Crystal & Symmetry & Case & measured & Theory & Remark & Result \\
\hline
La2Pd6P & R-3m & (0001) surface, 5.7 Å film & - & optB88-vdW & - & near-Fermi-level density of states (DOS, window half-width ≈ 0.2 eV) 0.526 states/eV per atom \\
Ta5W4Mo & P4/mmm & (110) surface, 9.1 Å film & - & HSE06 & doubtful: it includes the strain energy of another functional's geometry & surface energy σ 3.14 J m⁻² \\
InGa4NAs4 & R3m & (11-20) surface, 7.8 Å film & - & LDA & - & calculated smallest valence-to-conduction band gap at the same k-point 0.837 eV \\
Hf2Ti2SnS10 & - & Cl substituting for S (next to 1 Sn and 2 Ti) in a sheet, 1 in 30 & - & HSE06 & doubtful: the k-mesh, or the interpolation on it, may be too coarse & calculated widest DOS gap near the Fermi level EF 1.391 eV \\
Ru3Ti5(110) & P4/mmm, tetragonal & film thickness 10.8 Å & - & HSE06 & - & work function 4.42 eV \\
Pu2AsP & P4/mmm, tetragonal & - & - & BEEF-vdW & - & calculated energy gap 0.00 eV \\
Hf2Pt12AlGa & I4/mmm & - & - & TM & - & near-Fermi-level density of states (DOS, window half-width ≈ 0.4 eV) 0.474 states/eV per atom; mixing enthalpy with respect to P4/mmm HfPt6Ga and P4/mmm HfPt6Al 0.562 meV/atom \\
RaSrCdSb2 & Cmc21 & - & - & r2SCAN & - & atomic volume 36.9 A^3/atom \\
ZrHf3Sb2As2 & P3m1, trigonal & neutral antisite hafnium on the zirconium sublattice, 32-site supercell & - & HSE06 & - & near-Fermi-level density of states (DOS, window half-width ≈ 0.4 eV) 0.229 states/eV per atom \\
Ga5InSr3Ba2 & P-6m2, hexagonal & lanthanum incorporated on the strontium sublattice (14-fold site), 1 of 12 replaced & - & PBEsol & - & near-Fermi-level density of states (DOS, window half-width ≈ 0.4 eV) 0.583 states/eV per atom \\
In4Te2SeS & R3m, rhombohedral & silicon incorporated on the indium sublattice (site 1 of 4), 1 of 16 replaced & - & r2SCAN+D3(BJ) & - & energy of substitution 1.86 eV \\
CrV3Se8 & R-3m, rhombohedral & two-dimensional (2D) nanosheet, 2L & - & SCAN+rVV10 & - & work function 5.58 eV \\
Ni2CoRu(11-20) & P-6m2, hexagonal & film thickness 7.6 Å & - & HSE06 & doubtful: the run may have ended in a false, metastable or unconverged electronic or spin state & near-Fermi-level density of states (DOS, window half-width ≈ 0.2 eV) 0.263 states/eV per atom; spin polarisation near the Fermi level -3.09 %; highest spin magnetic moment among all atomic sites 2.254 Bohr magnetons \\
Heusler SnPd2Sc(110) & Fm-3m, cubic & film thickness 4.6 Å & - & HSE06 & - & work function 3.75 eV \\
FeMnCaSi2 & I-4m2, tetragonal & - & - & OFR2 & - & near-Fermi-level density of states (DOS, window half-width ≈ 0.4 eV) 0.504 states/eV per atom; spin polarisation near the Fermi level -21.31 %; highest spin magnetic moment among all atomic sites 2.354 Bohr magnetons \\
SnGe4 & Cm & - & - & PBEsol & - & near-Fermi-level density of states (DOS, window half-width ≈ 0.4 eV) 0.064 states/eV per atom \\
wurtzite InAs & - & titanium incorporated on the indium sublattice, 1 of 18 replaced & - & r2SCAN & - & unit-cell edge length a 4.305 Å; unit-cell parameter c 7.073 Å; mean dopant–neighbour distance over the 4 closest atoms 2.523 Å; relative change in mean atomic volume -0.329 % \\
La2Mg2Sb2N(001) & I4/mmm, tetragonal & film thickness 8.0 Å & - & PBEsol & - & near-Fermi-level density of states (DOS, window half-width ≈ 0.2 eV) 0.360 states/eV per atom \\
NiPtHf2Si2 & R3m, rhombohedral & - & - & r2SCAN & - & atomic volume 17.3 A^3/atom \\
PbGeO3 & Pm-3m & - & bulk modulus = 196 GPa (powder, Birch-Murnaghan fit to diamond-anvil-cell P-V data) & vdW-DF & - & bulk modulus B0 122 GPa \\
CuNbTe2(010) & P2_1/m, monoclinic & film thickness 3.8 Å & - & HSE06 & - & E_vac − E_CBM 4.15 eV \\
Nb2Ca2O7 & Fd-3m, cubic & tellurium incorporated on the calcium sublattice, 1 of 8 replaced & - & PBEsol & - & net spin magnetisation per cell 2 Bohr magnetons \\
Ga6N3P2As & C222 & Hg substituting for Ga (site 2 of 2), 8.33% Hg & - & r2SCAN & - & calculated gap between the highest occupied and lowest unoccupied levels 0.000 eV \\
Cu7Ag2 & P-31m, trigonal & neutral silver vacancy, 27-site supercell & - & PBEsol & - & near-Fermi-level density of states (DOS, window half-width ≈ 0.4 eV) 0.287 states/eV per atom \\